## S1 Sc6 Sn2 (P-3m1)
SevenNet-0 (machine-learned potential) results
bulk modulus: 77 GPa

## C10H10Br2N2Pd (C2/m), -1% biaxial strain in the (100) plane
r2SCAN+rVV10 results
longest distance from H to its first shell of neighbours: 1.085 Å
strain normal to the (100) plane: 1.297 %

## Mn1 Nb1 Pd6 (P4/mmm)
r²SCAN results
elastic constant C13: 151.5 GPa
elastic constant C33: 267.0 GPa
elastic constant C44: 113.2 GPa
largest spin moment on one atom: 4.370 μB
Poisson's ratio (Hill average): 0.307
longitudinal speed of sound in a polycrystal: 5.226 km/s

## As3 Cu1 Sn2 (Cc)
r²SCAN results
lattice constant a: 7.213 Å
lattice constant b: 12.49 Å
lattice constant c: 7.233 Å
density: 5.690 g/cm³
mean distance to the nearest neighbour: 2.458 Å
β of the conventional cell: 109.7 °

## MgHf3N (Pm-3m)
GGA-PBEsol results
density of states within about 0.2 eV of the Fermi level: 0.549 states/eV per atom
shear modulus (Hill average): 72.52 GPa
Young's modulus (Hill average): 187.2 GPa
elastic constant C11: 252.4 GPa
elastic constant C12: 97.00 GPa
elastic constant C44: 69.25 GPa

## gamma-glycine (C2H5NO2), at 1 GPa
r2SCAN+D3(BJ) results
volume: 7 Å³ per atom
lab value: C2H5NO2 (P32) at ambient pressure: volume 7.79 Å³/atom (173 K, diffraction)

## FeZnPb2O6 (R3), +3% uniaxial strain along [0001]
GGA-PBEsol results
remark: doubtful
volume: 13 Å³ per atom

## Ca3 Ga2 O6 (I4/mmm), +2% uniaxial strain along [100]
evGW0@r2SCAN results
calculated smallest direct gap: 4.493 eV
median energy of the optical transitions: 10.86 eV